Computed values

Task: estimate the MS-B86bl result for Ca2CuO3 (space group Immm).
Answer: mean atomic volume 13.0 Å³ per atom
As measured, it has a volume of 12.56 Å³/atom (diffraction).

Task: estimate the r2SCAN+D3(BJ) result for SrBi<sub>2</sub>O<sub>4</sub> (space group R-3m).
Answer: lowest Γ-point phonon frequency excluding acoustic modes (imaginary reported as negative) 43.38 cm^-1

Q: What does DFT (PBEsol) give for K<sub>2</sub>GeCl<sub>6</sub> (space group I4/m)?
A: The single-crystal elastic constant C33 is 18.07 GPa, the single-crystal elastic constant C44 is 5.13 GPa, the ν (Hill average) is 0.331, the aggregate compressional wave velocity V<sub>P</sub> is 2.845 km/s, the transverse sound velocity v<sub>t</sub> of the polycrystalline aggregate is 1.431 km/s and the elastic Debye temperature θ<sub>D</sub> is 162.0 K.

Q: What does PET-OMat-S (machine-learned potential) give for Y<sub>3</sub>PTe<sub>2</sub> (space group P-3m1)?
A: The lowest Γ-point phonon frequency excluding acoustic modes (imaginary reported as negative) is 81.11 cm^-1.

Task: estimate the r2SCAN+SOC result for Na<sub>3</sub>As (trisodium arsenide) (space group Pm-3m).
Answer: theoretical electronic band gap 0.56 eV

Task: estimate the DFT (r2SCAN) result for ZnAg (space group P4/nmm).
Answer: crystallographic density D<sub>x</sub> 9.215 g/cm3, average nearest-neighbor distance ⟨d<sub>NN</sub>⟩ 2.689 Å, unit-cell parameter a 2.941 Å, c 7.221 Å and ⟨d<sub>NN</sub>⟩ (Zn site, 12-fold coordination) 2.773 Å

Task: estimate the hybrid DFT (HSE06) result for KTaO3 (space group Pm-3m).
Answer: mean atomic volume 12.7 Å³ per atom
Experimentally, KTaO3 (Pm-3m) has a volume of 12.69 Å³/atom (298 K, diffraction).

Task: estimate the hybrid DFT (HSE06) result for SnSi<sub>7</sub> (space group P-4m2) (-1% (001) biaxial strain).
Answer: theoretical electronic band gap 0.82 eV

Q: What does DFT (r2SCAN) give for Ti<sub>2</sub>Ru<sub>3</sub>RhAl<sub>2</sub> (space group P4/mmm)?
A: The room-temperature resistivity is 8.9 micro-ohm cm.

Task: estimate the MACE-MPA-0 (machine-learned potential) result for Sc2AuO2 (space group I4/mmm) (remark: doubtful: it relaxed to a cell whose proportions differ from the given one's by over 8%).
Answer: mean atomic volume 15.5 Å³ per atom

Q: What does DFT (LDA) give for Ti<sub>2</sub>GeO (space group R3m)?
A: The average DOS within approximately ±0.2 eV of the Fermi level is 0.619 states/eV per atom and the average v<sub>F</sub> is 2.668 10⁵ m/s.

Task: estimate the SevenNet-0 (machine-learned potential) result for ScTiCo4 (space group F-43m).
Answer: Hill-averaged shear modulus G<sub>H</sub> 43.28 GPa, E<sub>VRH</sub> 119.2 GPa, single-crystal elastic constant C11 200.1 GPa, single-crystal elastic constant C12 143.5 GPa, single-crystal elastic constant C44 57.54 GPa and ν (Hill average) 0.378